{"compound": "Ta2Ge", "space_group": "I4/mcm", "system": "element: Ta", "method": "r2SCAN+rVV10", "principal EFG component V_zz at Ta [10²¹ V/m²]": 12.75, "tantalum quadrupole asymmetry parameter": 0.90, "C_Q(¹⁸¹Ta) [MHz]": 977.33, "¹⁸¹Ta NQR transition frequency ν(±5/2 ↔ ±7/2) [MHz]": 191}
{"compound": "Ga2SiF6", "space_group": "Fm-3m", "method": "r2SCAN+rVV10", "mass density [g/cm^3]": 3.67, "energy relative to the most stable decomposition products [meV per atom]": 132, "cohesive energy E_c [eV atom⁻¹]": 4.43}
{"compound": "ScBr3Cl6", "space_group": "R-3", "method": "r2SCAN+rVV10", "mass density [g/cm^3]": 2.63, "cohesive energy E_c [eV atom⁻¹]": 2.65}
{"compound": "CuSe2Br", "space_group": "P2_1/c", "method": "DD-r2SCANH with spin-orbit coupling", "computed VBM–CBM gap [eV]": 1.9}
{"compound": "rhombohedral SbI3", "space_group": "R-3", "system": "window: 50 450", "experiment": "highest zone-centre phonon = 177 cm⁻¹ (powder, Au mode, dispersed in Nujol, infrared absorption)", "method": "r2SCAN+rVV10", "Raman shift of the strongest line from 50 to 450 cm⁻¹ [cm⁻¹]": 113, "differential Raman cross-section per unit volume of the most intense peak between 50 and 450 cm⁻¹ [10⁻⁹ per cm and steradian]": 7402.4, "differential Raman cross-section per unit volume summed over all non-LO lines between 50 and 450 cm⁻¹ [10⁻⁹ per cm and steradian]": 16010.9, "area of the strongest Raman peak at 50–450 cm⁻¹ normalized to the total area above 50 cm⁻¹ (LO phonons omitted) [%]": 46, "highest Γ-point phonon frequency without LO–TO splitting [cm⁻¹]": 166}
{"compound": "NaMgHgBi", "space_group": "F-43m", "method": "DFT (r2SCAN)", "formation enthalpy [eV atom⁻¹]": -0.3}
{"compound": "monoclinic lanthanum tantalate", "experiment": "highest zone-centre phonon = 832 cm⁻¹ (polycrystal, 97.5% dense, infrared reflectivity fit)", "method": "DFT (r2SCAN)", "remark": "without LO-TO splitting", "maximum zone-center phonon frequency (no LO-TO splitting) [cm⁻¹]": 866}
{"compound": "Ba2Pd", "space_group": "R-3m", "method": "r2SCAN with the coupling to phonons", "electronic specific heat coefficient γ calculated with r2SCAN [mJ/(mol K²)]": 3.59}
{"compound": "K2O2 (potassium peroxide)", "space_group": "P-62m", "method": "DFT (r2SCAN)", "static dielectric constant ε_0": 6}
{"compound": "LiPd2H2", "space_group": "P-3m1", "method": "linear response in PBEsol", "EPC constant λ": 0.28}
{"compound": "Pt5Ga3", "space_group": "Cmmm", "method": "DFT (r2SCAN)", "formation enthalpy [eV atom⁻¹]": -0.6}
{"compound": "beta-indium monoselenide", "experiment": "density = 5.55 g/cm³ (hexagonal)", "method": "r2SCAN+rVV10", "mass density [g/cm^3]": 5.44, "energy relative to the most stable decomposition products [meV per atom]": -41, "cohesive energy E_c [eV atom⁻¹]": 3.33}